{"formula": "TiNbSi4", "sg": "Amm2", "xc": "GGA-PBE", "volume [Å³/atom]": 14.8}
{"formula": "SnSiGe2", "sg": "P3m1", "case": "(0001) biaxial strain, ε = +1.6%", "xc": "LDA", "volume [Å³/atom]": 25.1}
{"formula": "Li2VOsO6", "sg": "R3", "xc": "MACE-MPA-0 (machine-learned potential)", "volume [Å³/atom]": 10.0}
{"formula": "NbRh3", "sg": "Pm-3m", "xc": "r²SCAN", "volume [Å³/atom]": 14.4, "observed": "volume 14.43 Å³/atom (diffraction)"}
{"formula": "MgFe2O4", "sg": "I41/amd", "case": "-1.6% uniaxial strain along [100]", "xc": "PET-OMat-S (machine-learned potential)", "volume [Å³/atom]": 11.1, "observed": "unstrained MgFe2O4 (P4122): volume 9.98 Å³/atom (diffraction)"}
{"formula": "BN", "sg": "P-6m2", "case": "2 GPa", "xc": "vdW-DF-cx", "volume [Å³/atom]": 8.3, "observed": "BN (F-43m) at ambient pressure: volume 5.91 Å³/atom (diffraction)"}
{"formula": "NiCuAl2", "sg": "Cm", "xc": "GGA-PBE", "volume [Å³/atom]": 12.9}
{"formula": "FePt", "sg": "R-3m", "xc": "MEAM (force field)", "volume [Å³/atom]": 13.5, "observed": "FePt (P4/mmm): volume 13.70 Å³/atom (diffraction)"}
{"formula": "NiAs-type AlAs", "xc": "PET-OMAD-S (machine-learned potential)", "volume [Å³/atom]": 18.0, "observed": "AlAs (F-43m): volume 22.67 Å³/atom (diffraction)"}
{"formula": "Mo2N", "sg": "R-3m", "case": "(0001) biaxial strain, ε = -2.25%", "xc": "PET-OMat-S (machine-learned potential)", "volume [Å³/atom]": 11.8, "observed": "unstrained Mo2N (I41/amd): volume 11.76 Å³/atom (diffraction)"}
{"formula": "SiO2", "sg": "P1", "xc": "PET-MAD-S 1.6 (machine-learned potential)", "volume [Å³/atom]": 17.0, "observed": "volume 14.74 Å³/atom (diffraction)"}
{"formula": "GaAlP2", "sg": "Pmc21", "case": "uniaxial [001] strain of -1.2%", "xc": "GGA-PBEsol", "volume [Å³/atom]": 20.1}
{"formula": "SnGeSi2O8", "sg": "Pmmm", "case": "(001) biaxial strain, ε = +1%", "xc": "rigid-ion Morse (force field)", "volume [Å³/atom]": 9.6}
{"formula": "Na2LiS3", "sg": "Amm2", "case": "(001) biaxial strain, ε = +2%", "xc": "SevenNet-l3i5 (machine-learned potential)", "volume [Å³/atom]": 21.8}
{"formula": "Hf4WC5", "sg": "R-3m", "xc": "GGA-PBEsol", "volume [Å³/atom]": 11.7}
{"formula": "TaSbO5", "sg": "I4mm", "xc": "GGA-PBE", "volume [Å³/atom]": 19.0}